As measured, Ta (Im-3m) at ambient pressure has a volume of 18.06 Å³/atom (diffraction).
Q: What does PBEsol give for Ta (Im-3m) (at 4.5 GPa)?
A: The atomic volume is 17.3 Å3/atom.

Q: What does MEAM (force field) give for Ni3Cu (I4/mmm) (+3% uniaxial strain along [110])?
A: The atomic volume is 11.3 Å3/atom.

Experimentally, KTaO3 (Pm-3m) has a volume of 12.69 Å³/atom (298 K, diffraction).
Q: What does rSCAN give for KTaO3 (potassium tantalate) (Pm-3m)?
A: The atomic volume is 12.7 Å3/atom.

Task: estimate the PBEsol result for potassium cobalt manganese arsenide (KCoMnAs2) (I-4m2).
Answer: atomic volume 19.4 Å3/atom

In the lab, unstrained ZnS (10-layer polytype, P63mc) shows a volume of 19.76 Å³/atom (diffraction).
Q: What does PBEsol give for 10H-zinc sulfide (P63mc) (-1% [1-100] uniaxial strain)?
A: The atomic volume is 19.1 Å3/atom.

Task: estimate the PET-OMat-S (machine-learned potential) result for tungsten titanium silicide (WTiSi2) (Imm2) (-0.5% [001] uniaxial strain).
Answer: atomic volume 14.7 Å3/atom

Task: estimate the LDA result for Pb3CdSeTe3 (Pmmm).
Answer: atomic volume 29.4 Å3/atom

Experiment gives unstrained ThO2 (Fm-3m) a volume of 14.63 Å³/atom (diffraction).
Q: What does PBEsol+D3(BJ)-ATM give for ThO2 (Fm-3m) (+1% biaxial strain in the (001) plane)?
A: The atomic volume is 14.3 Å3/atom.

Task: estimate the LDA result for the Li-Mg compound LiMg2 (P-3m1).
Answer: atomic volume 20.7 Å3/atom

Task: estimate the r2SCAN result for Ti3Cu2TeP6O24 (R3) (under biaxial strain of +3% in the (0001) plane).
Answer: atomic volume 13.1 Å3/atom

Task: estimate the PBEsol result for zirconium lead sulfide (ZrPbS) (P4/nmm) (under biaxial strain of -4.5% in the (001) plane).
Answer: atomic volume 20.0 Å3/atom

Task: estimate the PET-MAD-S 1.6 (machine-learned potential) result for hafnium zirconium niobium nitride (Hf2ZrNbN4) (P-6m2).
Answer: atomic volume 11.4 Å3/atom

Q: What does PBEsol give for sodium lithium fluoride (NaLi2F3) (Immm) (at 6 GPa)?
A: The atomic volume is 8.9 Å3/atom.

Q: What does PBE give for Ta2Si (ditantalum silicide) (I4/mcm)?
A: The atomic volume is 16.2 Å3/atom.

Task: estimate the PET-MAD-S 1.6 (machine-learned potential) result for palladium zinc phosphide (PdZnP4) (Pc).
Answer: atomic volume 17.0 Å3/atom

Measurements on InVO4 (Cmcm) find a volume of 13.53 Å³/atom (diffraction).
Task: estimate the PBEsol result for indium vanadate-I.
Answer: atomic volume 13.9 Å3/atom

When Sn (I41/amd) is measured, the volume is 27.05 Å³/atom (diffraction).
Task: estimate the PBE result for white tin (tin).
Answer: atomic volume 28.4 Å3/atom

Task: estimate the PET-OMat-S (machine-learned potential) result for barium zinc vanadium oxide (BaZnVO4) (I4mm) (at 10 GPa).
Answer: atomic volume 13.5 Å3/atom

Experimentally, unstrained PbCl2 (Pnma) has a volume of 25.91 Å³/atom (diffraction).
Q: What does r2SCAN give for PbCl2 (lead chloride) (Fm-3m) (-3% [110] uniaxial strain)?
A: The atomic volume is 28.4 Å3/atom.

Task: estimate the PBEsol result for iron germanide (Fe3Ge2) (P-6m2).
Answer: atomic volume 13.0 Å3/atom

Q: What does PBEsol give for PbSiS4 (I-4)?
A: The atomic volume is 25.4 Å3/atom.

Q: What does PET-OMat-S (machine-learned potential) give for MnFeCo6 (P4/mmm)?
A: The atomic volume is 11.0 Å3/atom.

Q: What does GFN1-xTB (tight binding) give for Sn2Ge5Si (I-42m) (under biaxial strain of +2% in the (001) plane)?
A: The atomic volume is 26.1 Å3/atom.

In experiments on unstrained RbFeF4 (Pbcm), the volume is 15.30 Å³/atom (diffraction).
Q: What does r2SCAN give for RbFeF4 (P4/mmm) (+3% biaxial strain in the (001) plane)?
A: The atomic volume is 16.8 Å3/atom.

Task: estimate the PBEsol result for vanadium hafnium tantalum carbide (V2HfTa2C5) (Immm) (under biaxial strain of +1.6% in the (010) plane).
Answer: atomic volume 10.7 Å3/atom

Q: What does SevenNet-0 (machine-learned potential) give for Li4CaCdGe2 (R-3m)?
A: The atomic volume is 17.9 Å3/atom.

Task: estimate the GFN1-xTB (tight binding) result for Al3Ga3As5Sb (Cm).
Answer: atomic volume 23.5 Å3/atom

When AlCu (C2/m) is measured, the volume is 14.03 Å³/atom (diffraction).
Task: estimate the EAM (force field) result for the Al-Cu compound AlCu (R-3m) (remark: doubtful: it relaxed to a cell whose proportions differ from the given one's by over 8%).
Answer: atomic volume 14.4 Å3/atom

As measured, NiGe (Pnma) has a volume of 13.40 Å³/atom (diffraction).
Q: What does PET-MAD-S 1.6 (machine-learned potential) give for orthorhombic nickel germanide (Pnma)?
A: The atomic volume is 13.3 Å3/atom.

Task: estimate the PET-OMat-S (machine-learned potential) result for the Mn-Co-Pd compound Mn5Co4Pd (P4/mmm).
Answer: atomic volume 12.3 Å3/atom

Q: What does PET-OMat-S (machine-learned potential) give for ZrNiGe2Si2 (C2)?
A: The atomic volume is 16.0 Å3/atom.

When unstrained KLuS2 (R-3m) is measured, the volume is 24.61 Å³/atom (301 K, diffraction).
Q: What does PET-OMat-S+D3(BJ) (machine-learned potential) give for KLuS2 (potassium lutetium sulfide) (R-3m) (under biaxial strain of +1.5% in the (10-10) plane)?
A: The atomic volume is 24.5 Å3/atom.